Computed values

According to r2SCAN+rVV10, PbGe₁₃O₂₈ (Cmmm) has a calculated E_gap of 1.83 eV.

According to r2SCAN+rVV10, Ta₃N₄H (P3̄m1) (no spin) has a calculated E_gap of 0.00 eV.

According to HSE06, La₃GaO₆ (R3̄) has a calculated E_gap of 5.34 eV.

At the HSE06 level, BaSrSnO4 (I4mm) shows a calculated E_gap of 4.53 eV.

At the r2SCAN level, Cs₆AcSc(AsO₄)₄ (C2/m) shows a calculated E_gap of 4.36 eV.

According to r2SCAN, nickel arsenide (NiAs) (I4/mmm) has a calculated E_gap of 0.00 eV. Experimentally, NiAs (niccolite, P63/mmc) has a band gap of 0 eV (metallic, no gap).

At the HSE06 level, Cs₃TlV₂O₆F₂ (C2) shows a calculated E_gap of 4.78 eV.

At the HSE06 level, TiNH (F4̄3m) shows a calculated E_gap of 1.28 eV.

At the HSE06 level, uranyl bromide (UO₂Br₂) (Pnma) shows a calculated E_gap of 2.64 eV.

According to HSE06, rubidium tetrachloroplatinate (Rb₂PtCl₄) (P4/mmm) has a calculated E_gap of 3.50 eV.

At the HSE06 level, ZrSiSe (P4/nmm) shows a calculated E_gap of 0.00 eV.

According to r2SCAN, CaPtZn (Pnma) has a calculated E_gap of 0.00 eV.

At the r2SCAN level, V₄ZnGe₃ (I4/mcm) shows a calculated E_gap of 0.00 eV.

At the r2SCAN level, Rb2BaHgF6 (P21) shows a calculated E_gap of 3.79 eV.

According to r2SCAN, PbSbF₅ (Pbcm) has a calculated E_gap of 5.06 eV.

At the HSE06+D3 level, KLiNb2O6 (P4mm) shows a calculated E_gap of 3.24 eV.

At the HSE06 level, Ca(OH)2 (Pnma) shows a calculated E_gap of 6.29 eV.

At the r2SCAN+rVV10 level, KSb₄O₆I (P6/mmm) shows a calculated E_gap of 2.72 eV.

According to HSE06, SrIBr (Pnma) has a calculated E_gap of 4.55 eV. Experimentally, it has an optical gap of 5.7 eV (78 K).

At the HSE06 level, PoO2 (Fm-3m) shows a calculated E_gap of 2.58 eV.

According to HSE06+D3, CdGa2Se2S2 (R-3m) has a calculated E_gap of 1.82 eV. In the lab, CdGa2Se2S2 (phase not stated) shows a band gap of 2.67 eV (300 K, direct, absorption).

At the r2SCAN level, AcPdGe3 (I4mm) shows a calculated E_gap of 0.00 eV.

At the HSE06 level, Ca₄SiN₄ (P2₁/c) shows a calculated E_gap of 2.46 eV.

According to r2SCAN+rVV10, Li₃AlSe₃ (P1) has a calculated E_gap of 3.20 eV.